formula & symmetry & case & functional & result & experimental value \\
\hline
BiFeO3 & R3m & - & r2SCAN+U & largest atomic moment 3.88 μB; magnetisation 0.00 T; lead of parallel spins over the best other order -228 meV per magnetic atom & BiFeO3 (R3c): saturation magnetisation 0.01488 T (film, 298 K, weak ferromagnetism, maximum field 2387 kA/m); BiFeO3 (rhombohedrally distorted perovskite, R3c): ordered moment 4.11 μB (single crystal, for Fe) \\
ClIrTe2 & P21/m & - & r2SCAN+rVV10 & density 7.55 g/cm³; energy above competing phases 151 meV/atom; cohesive energy 3.88 eV/atom & - \\
BaLa2S4 & Cmcm & start: r²SCAN & GW (G0W0 from r2SCAN) & computed band gap 2.92 eV & - \\
Ag2GaSc & Fm-3m & - & DFT-r2SCAN & net magnetic moment 0.00 μB/atom & - \\
CoLa2NiO6 & R-3 & - & DFT-r2SCAN & density 7.19 g/cm³; energy above competing phases -13 meV/atom; cohesive energy 5.96 eV/atom & - \\
TbTe5Tl4 & R-3m & - & DFT-r2SCAN & formation energy -0.62 eV/atom & - \\
Sr2Fe3O3S2 & Pbam & - & DFT-r2SCAN & formation energy -1.77 eV/atom & - \\
delta-NW & - & - & DFT-r2SCAN & density 16.13 g/cm³; cohesive energy 6.53 eV/atom; states at Fermi level 0.49 per eV per atom & density 15940 kg/m³ (hexagonal) \\
H7Mg2Mn & Fmm2 & - & DFT-PBE & volume 7.4 Å³/atom & - \\
F6MgSr2 & P-3m1 & - & DFT-HSE06 & computed least direct gap 9.41 eV; density 4.55 g/cm³; energy above competing phases 95 meV/atom & - \\
HY & Fm-3m & - & DFT-r2SCAN & density 4.33 g/cm³; cohesive energy 3.80 eV/atom; states at Fermi level 0.431 per eV per atom & - \\
CsMgO4V & F-43m & - & DFT-HSE06 & computed band gap 5.39 eV & - \\
Rb2KVF6 & Fm-3m & - & r2SCAN+U & formation energy -3.17 eV/atom & - \\
W2Be10C7 & R3m & - & r2SCAN+rVV10 & density 6.37 g/cm³; energy above competing phases 48 meV/atom; cohesive energy 6.00 eV/atom; states at Fermi level 0.11 per eV per atom & - \\
Mn3Si & Pm-3n & - & DFT-r2SCAN & bulk modulus 82 GPa & - \\
rock-salt NaCl & Fm-3m & - & PBE0 & net magnetic moment 0.00 μB/atom & - \\
F6HfV & R-3 & - & DFT-r2SCAN & computed band gap 2.58 eV & - \\
Bi2CrFeO6 & R3 & - & r2SCAN+U & density 8.42 g/cm³; energy above competing phases 20 meV/atom & - \\
BaSe4TaTl & P21/m & - & DFT-PBE & net magnetic moment 0.00 μB/atom & - \\
NaS2Sc & R-3m & - & DFT-r2SCAN & electronic permittivity by r2SCAN 5.46 & - \\
Cl3CrNa & I4/mcm & - & r2SCAN+U+rVV10 & largest atomic moment 3.39 μB; magnetisation 0.00 T; lead of parallel spins over the best other order -57.8 meV per magnetic atom & - \\
Ba2CdH6 & Fm-3m & - & DFT-HSE06 & net magnetic moment 0.00 μB/atom & - \\
Mn2NiO6Ra & C2/m & - & DFT-r2SCAN & volume 13.8 Å³/atom & - \\
Al3Fe2O12Sc3 & Ia-3d & - & r2SCAN+U & shear modulus 89 GPa; Young's modulus 230 GPa & - \\
C4FTl & P1 & - & r2SCAN+rVV10 & shear modulus 51 GPa; Young's modulus 126 GPa & - \\
CrV3O8 & Cm & - & r2SCAN+U & computed band gap 0.00 eV & - \\
Ac3Bi4Ni3 & I-43d & - & DFT-r2SCAN & density 10.57 g/cm³; energy above competing phases 146 meV/atom; cohesive energy 4.00 eV/atom; states at Fermi level 1.10 per eV per atom & - \\
LiMgP & P-43m & - & LAK & computed band gap 2.49 eV & LiMgP (cubic MgAgAs type (C1b, half-Heusler), F-43m): band gap 2.3 eV (powder, 300 K, UV-Vis diffuse reflectance) \\
AlHf3O & Pm-3m & - & DFT-PBE & formation energy -0.99 eV/atom & - \\
colquiriite-type CaF6FeLi & - & element: Li & DFT-r2SCAN & energy above rivals once emptied of Li 24 meV per atom & - \\
cubic perovskite CaCl3Cs & - & - & DFT-PBE & formation energy -2.33 eV/atom & - \\
Cl5MnW & P-6 & - & r2SCAN+U & density 3.26 g/cm³; energy above competing phases 68 meV/atom & - \\